- tetragonal Nb$_4$N$_3$, Zn-for-Nb substitution (5-fold site), site fraction 1/20: r2SCAN lattice constant a 4.390 Å, lattice constant c 8.619 Å, mean distance from the doped site to its 5 nearest neighbours 2.345 Å, change in volume per atom -0.206 %
- (110) LaAgZn$_2$ surface (Fm$\bar{3}$m, #225), film 7.2 angstroms in thickness: HISS work function 3.34 eV
- Ba$_2$Mg$_3$Al (R$\bar{3}$m, #166), neutral Al vacancy, supercell of 24 atoms: LDA density of states within about 0.4 eV of the Fermi level 0.835 states/eV per atom
- (11$\bar{2}$0) Nb$_4$B$_2$SnS surface (P$\bar{6}$m2, #187), film 8.2 angstroms in thickness: HSE06 work function 3.95 eV
- MgO (Fm-3m): PBEsol volume 9.3 Å³ per atom [measured: volume 9.35 Å³/atom (300 K, diffraction)]
- (100) Ni$_4$Zn$_3$Ge surface (I4/mmm, #139), film 9.6 angstroms in thickness: LDA density of states within about 0.2 eV of the Fermi level 0.528 states/eV per atom
- Ru$_2$PtGa$_3$ (P4/mmm, #123): PET-OMAD-S (machine-learned potential) elastic constant C44 76.46 GPa, Poisson's ratio (Hill average) 0.340, longitudinal speed of sound in a polycrystal 4.864 km/s, transverse speed of sound in a polycrystal 2.397 km/s, elastic Debye temperature 334.9 K
- Mg3PdIn (C2/m), (001) surface, 8.7 Å film: r2SCAN mean distance to the nearest neighbour 2.717 Å, distance between the film's outermost nuclei 6.832 Å, shortest distance between two atoms 2.663 Å
- Mg$_4$ZnSTe$_3$Se (P1, #1): r2SCAN median energy of the optical transitions 5.830 eV, energy of mixing from Mg4ZnSSe4 and Mg4ZnSTe4 in the P1 structure 10.42 meV/atom
- Ca5ZnO6 (C2/m), (010) surface, 10.0 Å film: r2SCAN surface energy 1.52 J/m²
- (100) RuRh$_3$ surface (I4/mmm, #139), film 5.7 angstroms in thickness: r2SCAN theoretical band gap 0.00 eV
- Ba$_2$ScO$_4$ (I4/mmm, #139): PBEsol lowest optical phonon at the zone centre (negative if imaginary) 83.43 cm⁻¹
- Pt$_5$AgSi (P4/mmm, #123), As-for-Si substitution, site fraction 1/4: r2SCAN density of states within about 0.4 eV of the Fermi level 0.674 states/eV per atom
- Zr$_3$Sc$_5$Pb$_8$ (Cm, #8): PBEsol volume 24.2 Å³ per atom
- La$_4$NiPd$_3$Zn$_2$ (Cm, #8): MACE-MPA-0 (machine-learned potential) formation energy -0.64 eV per atom
- Tl2RuCl2Br4 (C2/m): TM density of states within about 0.2 eV of the Fermi level 0.366 states/eV per atom, spin polarisation near the Fermi level -97.30 %, largest spin moment on one atom 1.394 μB
- (010) Sc$_5$As$_4$Se surface (Immm, #71), film 5.4 angstroms in thickness: HSE06 density of states within about 0.2 eV of the Fermi level 0.302 states/eV per atom
- Zr$_3$AlN (Cmcm, #63): MACE-MPA-0 (machine-learned potential) formation energy -0.99 eV per atom
- ordered Sn$_{0.1}$Ge$_{0.1}$Si$_{0.8}$ (P1, #1), neutral Si vacancy (site 2 of 8), 30-site supercell, all Δμ = 0 relative to the elemental phases: r2SCAN formation energy 2.66 eV
- Pb$_3$O$_4$ (Pbam, #55), As-for-Pb substitution (site 1 of 2), site fraction 1/12: MACE-MPA-0 (machine-learned potential) substitution energy -0.59 eV
- Sr$_3$IrO$_6$ (P2$_1$/c, #14), Y-for-Sr substitution (8-fold site), site fraction 1/12: r2SCAN (remark: not the ground state) net spin moment of the cell 11 μB, largest spin moment on one atom 1.315 μB
- La2BiTe (I41/amd), (110) surface, 9.2 Å film: WC work function 3.26 eV
- Ga6NP2As3 (C2), neutral H interstitial, 36-atom cell, from the pure elements: r2SCAN formation energy 0.83 eV
- Rh2O3(II)-type Al$_2$O$_3$, Mo-for-Al substitution, dopant: Mo, 12.5%: HSE06 (remark: doubtful: differences from other cells or methods may come from unequal k-meshes, smearings or other settings) largest spin moment on one atom 1.862 μB